First-principles data

Task: estimate the PBEsol result for Ba<sub>2</sub>YTaF<sub>12</sub> (space group C222) (+2% [010] uniaxial strain, lateral dimensions fixed) (remark: doubtful: the differences between the cells may be largely numerical noise or rounding).
Answer: harmonic average of the effective mass of holes over crystal directions 5.774 m_e

Task: estimate the PBE result for LuYSc2O6 (space group R32).
Answer: harmonic average of the effective mass of holes over crystal directions 0.767 m_e

Q: What does PW91 give for NiWO4 (space group P2/c) (-0.75% biaxial strain in the (001) plane)?
A: The harmonic average of the effective mass of holes over crystal directions is 2.312 m_e and the largest on-site spin moment is 1.546 μB.
Experiment gives unstrained NiWO4 (P2/c) an ordered moment of 2.25 μB (single crystal, for Ni, single-crystal neutron diffraction).

Task: estimate the PBE+D3(BJ) result for Bi2Te3 (space group R-3m) (remark: doubtful: the gap is so narrow that the bands may be inverted).
Answer: harmonic average of the effective mass of holes over crystal directions 0.062 m_e
Experimentally, it has a hole mass of 0.21 m_e (300 K).

Q: What does PBEsol give for cubic perovskite lead metastannate (remark: doubtful)?
A: The harmonic average of the effective mass of holes over crystal directions is 1.458 m_e.

Q: What does LDA give for ZnSn<sub>3</sub>O<sub>4</sub> (space group P4mm)?
A: The harmonic average of the effective mass of holes over crystal directions is 0.971 m_e.

Task: estimate the GFN1-xTB (tight binding) result for a 2D slab of CuBr (copper(I) bromide) (lattice fixed to that of CuI).
Answer: harmonic average of the effective mass of holes over crystal directions 7.378 m_e

Task: estimate the PBE result for Mg<sub>3</sub>CdZn<sub>2</sub>S<sub>6</sub> (space group P3m1).
Answer: harmonic average of the effective mass of holes over crystal directions 0.621 m_e

Q: What does PBEsol give for CuPt-type InGaP<sub>2</sub> (-1.5% biaxial strain parallel to (0001))?
A: The harmonic average of the effective mass of holes over crystal directions is 0.175 m_e, the E<sub>strain</sub> is 5.099 meV atom⁻¹ and the mean biaxial stress (tension positive) is -2.415 GPa.

Q: What does r2SCAN give for Na3ScF2I4 (space group I4/mmm)?
A: The harmonic average of the effective mass of holes over crystal directions is 1.911 m_e.

Q: What does LAK give for Hf<sub>4</sub>SSe<sub>7</sub> (space group Cm)?
A: The harmonic average of the effective mass of holes over crystal directions is 0.330 m_e.

Task: estimate the BLYP result for Al<sub>3</sub>PAsSb (space group Imm2).
Answer: harmonic average of the effective mass of holes over crystal directions 0.224 m_e

Task: estimate the PBE+D3 result for H-lanthanum borate (space group P2<sub>1</sub>/m) (ε_[001] = -2%, uniaxial).
Answer: harmonic average of the effective mass of holes over crystal directions 1.418 m_e, E<sub>strain</sub> 1.059 meV atom⁻¹ and uniaxial tensile stress (negative in compression) -1.274 GPa

Q: What does PBE+D3(BJ) give for LiAuClI (space group Pmm2)?
A: The harmonic average of the effective mass of holes over crystal directions is 0.479 m_e.

Q: What does PBEsol give for Zr3Hf3N8 (space group R-3m)?
A: The harmonic average of the effective mass of holes over crystal directions is 0.603 m_e.

Q: What does PBEsol give for layered alpha-lithium aluminate?
A: The harmonic average of the effective mass of holes over crystal directions is 1.703 m_e.